First-principles data

## LiVO(PO4) (space group Pnma)
HSE06 results
theoretical smallest direct band-gap energy Eg,dir: 3.40 eV

## GaTiSnCl₆ (space group C2, #5)
HSE06 results
theoretical smallest direct band-gap energy Eg,dir: 2.52 eV
theoretical SOC-corrected band gap: 2.42 eV

## Rb2NaDyCl6 (space group Fm-3m)
HSE06 results
remark: 4f levels left out
theoretical smallest direct band-gap energy Eg,dir: 6.50 eV

## Ba3Pu4O12 (space group Im-3)
r2SCAN results
theoretical smallest direct band-gap energy Eg,dir: 0.76 eV
theoretical SOC-corrected band gap: 0.58 eV

## BaGa3Cr9O19 (space group P63mc)
HSE06 results
theoretical smallest direct band-gap energy Eg,dir: 3.68 eV

## CaP₃ (space group C2/m, #12)
HSE06 results
theoretical smallest direct band-gap energy Eg,dir: 0.84 eV
theoretical SOC-corrected band gap: 0.66 eV

## KCu₂IBr₂ (space group P2₁/m, #11)
HSE06 results
theoretical smallest direct band-gap energy Eg,dir: 3.30 eV
theoretical SOC-corrected band gap: 3.21 eV
theoretical Eg^dir (with SOC): 3.21 eV

## In2NpBr4Cl2 (space group C2/m)
HSE06 results
theoretical smallest direct band-gap energy Eg,dir: 2.41 eV

## C₁₆H₁₈ClNO₂S (space group P1̄, #2)
HSE06 results
theoretical smallest direct band-gap energy Eg,dir: 4.73 eV
theoretical SOC-corrected band gap: 4.71 eV

## Rb₆Zn₂O₅ (space group C2/m, #12)
HSE06 results
theoretical smallest direct band-gap energy Eg,dir: 2.90 eV
theoretical SOC-corrected band gap: 2.79 eV

## SrPb₂UO₈ (space group Cmmm, #65)
r2SCAN results
theoretical smallest direct band-gap energy Eg,dir: 1.31 eV
theoretical SOC-corrected band gap: 1.20 eV

## C₅H₁₀CuO₆ (space group P2₁, #4)
HSE06 results
theoretical smallest direct band-gap energy Eg,dir: 4.87 eV

## Rb₅SiAs₃ (space group Pnma, #62)
HSE06 results
theoretical smallest direct band-gap energy Eg,dir: 1.28 eV
theoretical SOC-corrected band gap: 1.22 eV

## Na₃Gd₂(BO₃)₃ (space group Amm2, #38)
HSE06 results
theoretical smallest direct band-gap energy Eg,dir: 5.54 eV

## NiSnSe4 (space group Imma)
HSE06 results
theoretical smallest direct band-gap energy Eg,dir: 0.18 eV
theoretical SOC-corrected band gap: 0.06 eV
theoretical Eg^dir (with SOC): 0.19 eV

## Cd₅TeSe₄ (space group P3m1, #156)
HSE06 results
theoretical smallest direct band-gap energy Eg,dir: 0.86 eV
theoretical SOC-corrected band gap: 0.57 eV
theoretical Eg^dir (with SOC): 0.57 eV
experiment: CdSe0.8Te0.2 (alloy, P63mc): band gap = 1.56 eV (film, optical absorption)

## EuYSi₂O₇ (space group C2, #5)
HSE06 results
theoretical smallest direct band-gap energy Eg,dir: 3.45 eV

## TmN (space group Fm3̄m, #225)
GW (G₀W₀@r2SCAN) results
remark: 4f levels left out
theoretical smallest direct band-gap energy Eg,dir: 1.64 eV
QP weight at the VBM: 0.75
Z_CBM: 0.80

## CeAg2Br8 (space group C2/m)
r2SCAN+rVV10 results
theoretical smallest direct band-gap energy Eg,dir: 0.88 eV

## CaPbTi₂O₆ (space group Amm2, #38)
HSE06 results
theoretical smallest direct band-gap energy Eg,dir: 3.71 eV
theoretical SOC-corrected band gap: 3.69 eV
theoretical Eg^dir (with SOC): 3.69 eV

## InAlSe3 (space group P61)
HSE06 results
theoretical smallest direct band-gap energy Eg,dir: 2.72 eV
theoretical SOC-corrected band gap: 2.58 eV

## Ba₃DyInS₆ (space group R3̄c, #167)
HSE06 results
remark: 4f levels left out
theoretical smallest direct band-gap energy Eg,dir: 3.64 eV

## CuAs2O6 (space group C2/c)
HSE06 results
theoretical smallest direct band-gap energy Eg,dir: 3.87 eV

## RbAgS₃ (space group C2/c, #15)
HSE06 results
theoretical smallest direct band-gap energy Eg,dir: 2.39 eV
theoretical SOC-corrected band gap: 1.96 eV

## strontiohurlbutite (SrBe₂(PO₄)₂)
r2SCAN results
theoretical smallest direct band-gap energy Eg,dir: 6.54 eV

## C4H12Br4PtS2 (space group P21/c)
HSE06 results
theoretical smallest direct band-gap energy Eg,dir: 2.85 eV
theoretical SOC-corrected band gap: 2.75 eV
theoretical Eg^dir (with SOC): 2.77 eV

## RbHSO4 (space group Pc)
HSE06 results
theoretical smallest direct band-gap energy Eg,dir: 7.43 eV
theoretical SOC-corrected band gap: 7.37 eV

## Ca2SnO4 (space group Pccn)
HSE06 results
theoretical smallest direct band-gap energy Eg,dir: 4.80 eV
theoretical SOC-corrected band gap: 4.77 eV
theoretical Eg^dir (with SOC): 4.80 eV
experiment: Ca2SnO4 (Pbam): band gap = 5.05 eV

## Li₂PuO₄ (space group Pnma, #62)
HSE06 results
theoretical smallest direct band-gap energy Eg,dir: 2.20 eV

## K₂TaCl₆ (space group I4/mmm, #139)
HSE06 results
theoretical smallest direct band-gap energy Eg,dir: 1.37 eV

## C₉H₁₄BrNO (space group Cc, #9)
HSE06 results
theoretical smallest direct band-gap energy Eg,dir: 4.70 eV
theoretical SOC-corrected band gap: 4.64 eV

## C12H19Cl3O3Si2 (space group P-1)
HSE06 results
theoretical smallest direct band-gap energy Eg,dir: 4.96 eV
theoretical SOC-corrected band gap: 4.93 eV